Task: estimate the DFT (r2SCAN) result for Ba2NdBiO6 in C2/m.
Answer: atomic volume 16.7 Å^3/atom

Q: What does r²SCANh give for LiNbO3-type ZnTiO3?
A: The atomic volume is 10.2 Å^3/atom.

Q: What does DFT (PBEsol) give for Mg6RhCd2 in P-62m?
A: The atomic volume is 19.8 Å^3/atom.

Task: estimate the hybrid DFT (HSE06) result for LiPb3BiO5 in Cm.
Answer: atomic volume 20.4 Å^3/atom

Task: estimate the r²SCAN+rVV10 result for monoclinic BaBiO3 in C2/m.
Answer: atomic volume 16.4 Å^3/atom
When it is measured, the volume is 16.35 Å³/atom (diffraction).

Q: What does DFT (r2SCAN) give for SrPt3P in P4mm?
A: The atomic volume is 18.3 Å^3/atom.

Task: estimate the DFT (r2SCAN) result for ZnGeS2 in Pnma.
Answer: atomic volume 21.8 Å^3/atom

Task: estimate the r²SCAN+D4 result for ZnGeP2S6 in R3.
Answer: atomic volume 22.2 Å^3/atom